| Compound | Space group | Functional | Bulk modulus [GPa] | measured |
|---|---|---|---|---|
| PbSb2O6 | P-31m | r²SCAN | 106 | - |
| yttrium orthoaluminate | Pnma | r²SCAN | 210 | bulk modulus 204 GPa (room-temperature measured value quoted from Poirier) |
| ordered Sn$_{0.5}$Si$_{0.5}$F$_{3}$ | P1 | r²SCAN | 28 | - |
| YOs$_{3}$B$_{2}$ | P6/mmm | PBEsol | 277 | - |